First-principles data

Crystal, Symmetry, Case, Theory, Remark, top zone-centre optical mode [cm-1], measured
CaF2-type cobalt disilicide, -, +1% uniaxial strain along [111], GFN1-xTB (tight binding), without LO-TO splitting, 335, -
WMoTe4, P-6m2, at 4.5 GPa, r2SCAN+rVV10, without LO-TO splitting, 299, -
Ca4ZrO6, R-3c, -, SevenNet-l3i5 (machine-learned potential), without LO-TO splitting, 653, -
K2NiF4-type dibarium stannate, -, +3% biaxial strain in the (110) plane, PBEsol, without LO-TO splitting, 594, -
KSrH3, Pm-3m, -, PET-OMat-S (machine-learned potential), without LO-TO splitting, 1244, -
CaSc2ZrO6, P21/c, -, MACE-MPA-0 (machine-learned potential), without LO-TO splitting, 720, -
titania, P42/nmc, -, PBE, without LO-TO splitting, 633, "TiO2 (rutile, P42/mnm): highest zone-centre phonon = 826 cm⁻¹ (Raman-active B2g mode)"
Ga2AlNP2, Imm2, at 20 GPa, SevenNet-0 (machine-learned potential), without LO-TO splitting, 594, -
BaSc2Si2O8, P-3c1, -, MACE-MPA-0 (machine-learned potential), without LO-TO splitting, 1063, -
TlPb2, P6/mmm, -, vdW-DF-cx, "doubtful: differences from other cells or methods may come from unequal k-meshes, smearings or other settings; without LO-TO splitting", 85, -
rock-salt SrS, Fm-3m, -, r2SCAN, without LO-TO splitting, 185, zone-centre TO phonon = 194 cm⁻¹ (NaCl type)
bismuth oxyselenide, I4/mmm, at 4.5 GPa, MACE-MPA-0 (machine-learned potential), without LO-TO splitting, 437, -
AuAgMg2, Fm-3m, -, MACE-MPA-0 (machine-learned potential), without LO-TO splitting, 227, -
MgTiGeO5, Amm2, -, rigid-ion Morse (force field), without LO-TO splitting, 893, -
GaInAsSb, Pmm2, +1% uniaxial strain along [010], PBE, without LO-TO splitting, 212, -
Co4Cu3Al7, P3m1, -, MACE-MPA-0 (machine-learned potential), without LO-TO splitting, 334, -
Al4NPSb2, R3m, -, PET-OMat-S (machine-learned potential), without LO-TO splitting, 661, -
zinc-blende ZnS, F-43m, +1.5% shear strain between [001] and [110], PBEsol, without LO-TO splitting, 282, "unstrained ZnS (F-43m): highest zone-centre phonon = 278 cm⁻¹ (at 16 K, by Raman scattering)"
Ga2TeSe, P-6m2, at 2 GPa, r2SCAN+D3(BJ), without LO-TO splitting, 309, -
TiS2, P-3m1, -, r2SCAN+rVV10, without LO-TO splitting, 380, -
pyrochlore yttrium hafnate, -, at 8 GPa, PBEsol, without LO-TO splitting, 832, -
B1 lead sulphide, -, -, r2SCAN, without LO-TO splitting, 42, "highest zone-centre phonon = 65.04 cm⁻¹ (300 K, zone-centre TO phonon)"
AgIn3, P4/mmm, -, PBE, without LO-TO splitting, 110, -
YSi2TaO8, I-4m2, +4.5% shear strain between [001] and [110], PBEsol, without LO-TO splitting, 1050, -
SnGeSe2, -, "nanosheet, +1% biaxial strain in its plane", PET-OMAD-S (machine-learned potential), without LO-TO splitting, 217, -
h-BN, P63/mmc, -, r2SCAN+rVV10, without LO-TO splitting, 1368, "highest zone-centre phonon = 1366 cm⁻¹ (hexagonal, AA' stacking, Raman spectroscopy)"
NaCl-type cadmium(II) sulfide, -, -, r2SCAN, without LO-TO splitting, 139, "CdS (F-43m): highest zone-centre phonon = 246 cm⁻¹ (film, 4.1 nm, 100 K, in situ resonant Raman)"
tantalum monocarbide, Fm-3m, on the lattice of ZrC, PBEsol, doubtful; without LO-TO splitting, 395, -
Al2SeS, P-6m2, -, r2SCAN+rVV10, without LO-TO splitting, 485, -
TaNbS4, P-6m2, +0.8% biaxial strain in the (0001) plane, rVV10, without LO-TO splitting, 378, -
PtPdSi, F-43m, -, PBE, without LO-TO splitting, 312, -
HfSeO, -, "nanosheet, +1% biaxial strain in its plane", r2SCAN, without LO-TO splitting, 455, -